DFT results

r²SCAN predicts that Sr7Hg4Cd3 (P4/mmm, tetragonal) has a formation energy of -0.48 eV per atom. r2SCAN+rVV10 gives Ir2PoI5 (P1, triclinic) (spin polarisation off) a formation energy of -0.16 eV per atom. GGA-PBE gives B7O9F3 (R3, rhombohedral) a formation energy of -2.46 eV per atom. r²SCAN predicts that LiCuGe (F-43m) has a formation energy of -0.06 eV per atom. r²SCAN predicts that AgGaI4 (I-4, tetragonal) has a formation energy of -0.52 eV per atom. r²SCAN gives BaCrPa2CN4 (Immm) a formation energy of -1.25 eV per atom. r2SCAN+U predicts that Cs3Co4O8 (Cm, monoclinic) has a formation energy of -1.27 eV per atom. r²SCAN predicts that Ti2FeNi (P4/mmm, tetragonal) has a formation energy of -0.29 eV per atom. In experiments on Ti2FeNi (alloy, Pm-3m), the formation enthalpy is -136.8 kJ/mol, or -0.3545 eV/atom (300 K, solution calorimetry in liquid Al). r2SCAN+rVV10 gives BiHg3I3 (R3m, rhombohedral) a formation energy of -0.23 eV per atom. r²SCAN gives W2ReB2 (P4/mbm, tetragonal) (spin polarisation off) a formation energy of -0.25 eV per atom. r2SCAN+U predicts that BaMn3O4 (P2_1/m, monoclinic) has a formation energy of -2.16 eV per atom. LDA predicts that η-carbide-type Mo3Fe2GeN has a formation energy of -0.41 eV per atom. r2SCAN+U predicts that Pr2NiO4 (P42/ncm) has a formation energy of -2.94 eV per atom. r²SCAN gives PdPtAl (Pnma, orthorhombic) a formation energy of -0.90 eV per atom. r2SCAN+rVV10 gives LiNb2O5(OH) (Pmn21) a formation energy of -2.58 eV per atom. r2SCAN+U+rVV10 gives CoTe2I4 (P2/c, monoclinic) a formation energy of -0.10 eV per atom. r²SCAN predicts that TlRa2PaO6 (P6_3mc, hexagonal) has a formation energy of -2.70 eV per atom. r²SCAN gives FeO (P4/nmm, tetragonal) a formation energy of -1.23 eV per atom. As measured, FeO (wustite, Fm-3m) has a formation enthalpy of -272 kJ/mol, or -1.4098 eV/atom (298 K). r²SCAN gives CsCl-type PtAl a formation energy of -0.98 eV per atom. In experiments on PtAl (P213), the formation enthalpy is -47.95 kcal/mol (298 K). HSE06 predicts that cuprite (Cu2O) has a formation energy of -0.49 eV per atom. Measurements on it find a formation enthalpy of -168.6 kJ/mol, or -0.5825 eV/atom (cuprite, 298 K). r²SCAN gives MgNi3InSe2 (R-3m, rhombohedral) a formation energy of -0.46 eV per atom. r2SCAN+rVV10 predicts that MnP-type FeS has a formation energy of -0.50 eV per atom. Experiment gives FeS (troilite, P-62c) a formation enthalpy of -100 kJ/mol (298.15 K). r²SCAN predicts that La6NiAl2 (Immm, orthorhombic) has a formation energy of -0.23 eV per atom. GGA-PBE predicts that Ti2Pt3 (I4_1/a, tetragonal) has a formation energy of -0.91 eV per atom. GGA-PBE gives LiPdHg2Bi2 (P4_222, tetragonal) a formation energy of -0.21 eV per atom. r²SCAN predicts that ZrOSe (P4/nmm) has a formation energy of -2.61 eV per atom. r2SCAN+rVV10 predicts that RbKV2H6 (P-6m2) has a formation energy of -0.34 eV per atom. r²SCAN predicts that Re2Co2BeSi (Cmcm, orthorhombic) has a formation energy of -0.31 eV per atom. HSE06 predicts that LiGaSi2N4 (Cmc2_1, orthorhombic) has a formation energy of -1.01 eV per atom. r2SCAN+U gives Ba2CrWO6 (I4/mmm, tetragonal) a formation energy of -2.75 eV per atom. r2SCAN+U gives LiCrMo2O8 (C2/m, monoclinic) a formation energy of -2.10 eV per atom. r²SCAN predicts that K2Mn(BO3)2 (R-3m) has a formation energy of -2.29 eV per atom.